Simulation summary

| Compound | Space group | Case | measured | Functional | Remark | Result |
|---|---|---|---|---|---|---|
| PbSb2O6-type CaSb2O6 | P-31m | - | volume 13.27 Å³/atom (294 K, diffraction) | rev-vdW-DF2 | - | average volume per atom 14 Å3/atom |
| Ir3Ni | R-3m | - | - | r²SCAN | doubtful | Voigt–Reuss–Hill shear modulus 191.0 GPa; Young's modulus (Voigt–Reuss–Hill average) 479.5 GPa; elastic constant C11 627.9 GPa; elastic constant C12 207.3 GPa; elastic constant C13 170.8 GPa; elastic constant C33 586.9 GPa |
| Mg2Y3Sn | P-3m1 | - | - | PET-OMAD-S (machine-learned potential) | - | bulk modulus 49 GPa |
| SrCaTi2SnO8 | Cm | - | - | LDA | doubtful: it includes the strain energy of another functional's geometry | formation energy -3.2 eV atom⁻¹ |
| LiAu2ZnAl | P3m1 | - | - | PBEsol | - | ρ0λ within the basal plane 11.25 10⁻¹⁶ Ω m²; bulk resistivity × MFP, c direction 8.563 10⁻¹⁶ Ω m²; VRH Poisson's ratio 0.338; longitudinal wave velocity of the polycrystalline aggregate 3.686 km s⁻¹; polycrystalline transverse sound velocity 1.825 km s⁻¹; Debye temperature derived from elastic moduli 238.8 K |
| InSi2 | R-3m | - | - | PBEsol | - | elastic constant C13 21.74 GPa; elastic constant C33 112.6 GPa; elastic constant C44 13.58 GPa; orientationally averaged unscreened plasma frequency 7.206 eV; intraband plasma frequency ωp (E ∥ ab) 5.911 eV; free-carrier plasma energy in the c direction 9.267 eV |
| Ca2SiF8 | C2/m | in the unit cell of Sr2SiF8 | - | r²SCAN | - | static εr 11 |
| Ag2SiS3 | Cc | uniaxially strained by -1% along [010] | - | r2SCAN+D3(BJ)-ATM | - | ε∞ (isotropic average) 6.247; directionally averaged long-wavelength refractive index 2.499 |
| FePt3 | I4/mmm | - | FePt3 (Pm-3m): formation enthalpy -82.6 kJ/mol (give or take 0.024) | HSE06 | - | formation energy -0.4 eV atom⁻¹ |
| AlScInN3 | P2/m | - | - | r²SCAN | - | average volume per atom 11 Å3/atom |
| GaAl4N2P3 | I-4m2 | -2.4% equibiaxial strain in (001) | - | r²SCAN | - | unit cell dimension a 3.491 Å; c-axis lattice parameter 25.26 Å; density ρ 3.221 g cm⁻³; mean nearest-neighbour distance 2.103 Å; minimum distance from Ga to its nearest neighbors 2.274 Å; distance from gallium to the furthest atom in its first coordination sphere 2.274 Å |
| AgMg2AlO4 | I-42m | - | - | HSE06 | - | formation energy -2.3 eV atom⁻¹ |
| Ga2AlSb3 | I-4m2 | uniaxially strained by +1.2% along [100] | - | OFR2 | - | average volume per atom 29 Å3/atom |
| LiVOsGe | F-43m | - | - | r²SCAN | - | formation energy -0.4 eV atom⁻¹ |
| full-Heusler MnCo2Si | - | (110) plane strained biaxially by +4.5%, remaining dimensions unchanged | - | PBEsol | without LO-TO splitting | highest optical phonon frequency at Γ 302 cm-1 |
| CsSrBiBr6 | P312 | - | - | r2SCAN+D3(BJ) | doubtful: it includes the strain energy of another functional's geometry | formation energy -1.8 eV atom⁻¹ |
| γ-CuTi-type TiAg | - | [100], [001] shear strain component = +1.2% | - | PBEsol | - | softest optical mode frequency at q = 0 (negative if unstable) 97.19 cm-1 |
| Ba2HfOS3 | Immm | - | - | MACE-MPA-0 (machine-learned potential) | without LO-TO splitting | highest optical phonon frequency at Γ 280 cm-1 |
| Hf3In | Pm-3n | at 6 GPa | - | HSE06 | - | average volume per atom 21 Å3/atom |
| lithium indate | R3m | - | - | r²SCAN | - | formation energy -1.9 eV atom⁻¹ |
| LiAgO2 | C2/c | - | - | HSE06 | - | formation energy -0.6 eV atom⁻¹ |
| Li2MnSnSe4 | I-4 | (001) plane strained biaxially by +3%, remaining dimensions unchanged | unstrained Li2MnSnSe4 (orthorhombic): band gap 2.03 eV | HSE06 | - | theoretical Eg 2.5 eV |
| In2Ga2BNP4 | Cm | - | - | MS1 | - | theoretical Eg 0.4 eV |
| D022-Mn3Ga | I4/mmm | under uniaxial strain of +2% in the [001] direction, other dimensions fixed | unstrained Mn3Ga (D0_22, I4/mmm): saturation moment per atom 0.1 μB | r2SCAN+rVV10 | - | total magnetic moment per atom 0.5 μ_B/atom |